Na3Ni3O8Pt (No. 12) by r²SCAN+U → volume 11 Å3/atom
NbSn2 (No. 180) by r²SCAN → shear modulus of elasticity 78 GPa, E-modulus 192 GPa
ordered PtIn0.8Al1.2 (No. 139) by r²SCAN → theoretical density 9.31 g/cm^3, decomposition energy ΔE_d (compound minus competing phases) 31 meV atom⁻¹, cohesion energy 4.78 eV/atom, density of states at the Fermi energy 0.37 per eV per atom
BiCuO3 (No. 161) by r²SCAN linear response → magnon bandwidth from linear-response theory 389 meV, linear-response Curie–Weiss temperature Θ_CW -668 K, spin-wave velocity (linear response) 133.0 km/s
BiFe(BO3)2 (R-3) by r²SCAN+U → theoretical electronic band gap 2.3 eV
Cu2HgS2 (No. 14), nonmagnetic calculation by r²SCAN → theoretical density 6.49 g/cm^3, cohesion energy 3.05 eV/atom
KWSbO6 (Ima2) by HSE → theoretical minimum direct band gap 4.67 eV
CrMoO4 (No. 8) by r²SCAN+U → volume 11 Å3/atom
Ca2O8Ti3 (No. 12) by r²SCAN → theoretical density 3.65 g/cm^3, decomposition energy ΔE_d (compound minus competing phases) 5 meV atom⁻¹, cohesion energy 6.56 eV/atom
O7P2Te (No. 9) by r²SCAN → theoretical density 3.70 g/cm^3, cohesion energy 4.78 eV/atom
Lu4O5S (P-3m1) by GW (G₀W₀@r²SCAN) → theoretical electronic band gap 5.0 eV
Zr2WRe3 (P63/mmc) by GGA-PBE → bulk modulus K 242 GPa
NaGeReO6 (P312) by r²SCAN → theoretical minimum direct band gap 2.15 eV
O7SrTe2 (No. 74) by r²SCAN → theoretical density 5.46 g/cm^3, decomposition energy ΔE_d (compound minus competing phases) 25 meV atom⁻¹, cohesion energy 4.15 eV/atom
P2Sr2Zn (No. 59) by r²SCAN+rVV10 → theoretical density 4.03 g/cm^3, decomposition energy ΔE_d (compound minus competing phases) -52 meV atom⁻¹, cohesion energy 3.65 eV/atom
ZrIBr (R-3m) by r²SCAN+rVV10 → theoretical electronic band gap 0.4 eV
MnS (P-3m1) by GGA-PBE → theoretical electronic band gap 0.4 eV
Cs3NiO6 (No. 15) by r²SCAN+U → theoretical density 3.92 g/cm^3, decomposition energy ΔE_d (compound minus competing phases) 25 meV atom⁻¹
C4GeTa5 (No. 166), nonmagnetic calculation by r²SCAN → theoretical density 13.67 g/cm^3, cohesion energy 7.99 eV/atom, density of states at the Fermi energy 0.36 per eV per atom
BiCsF4 (No. 164) by HSE → theoretical electronic band gap 6.1 eV
AsLaO6Ti (No. 149) by HSE → theoretical electronic band gap 4.5 eV
LiGeBO4 (I-4) by HSE → theoretical electronic band gap 6.7 eV
CaAgP (Pnma), gap: HSE06, wavelength: 589, thickness: 500 by r²SCAN with independent particles and HSE06's gap, at 589 nm → n(589 nm) 4.17, birefringence Δn at 589 nm 0.854
PbCu2F6 (C2) by a test of r²SCAN's magnetic order (no splitting calculated) → HSE06 mean altermagnetic band splitting 0.000 eV
Ba2IKO6 (No. 225) by HSE → theoretical electronic band gap 5.0 eV
Cr2MnO8 (No. 2), element: Li by the filling of voids (a learned potential's choice of filling) → inserted Li per f.u. 1
SnTe (Pnma) by r²SCAN+rVV10 → volume 32 Å3/atom; vs expt.: SnTe (Fm-3m): volume 31.11 Å³/atom (diffraction)
F6MnZn (No. 148) by r²SCAN+U → volume 12 Å3/atom
MnO2Sr (No. 186) by r²SCAN → theoretical density 4.68 g/cm^3, decomposition energy ΔE_d (compound minus competing phases) 166 meV atom⁻¹, cohesion energy 5.00 eV/atom
CrLiMn4O6 (No. 5) by r²SCAN+U → volume 10 Å3/atom
O1-NiO2 (P-3m1) by r²SCAN+U → volume 10 Å3/atom
CuPrTe2 (No. 14) by GGA-PBE → volume 28 Å3/atom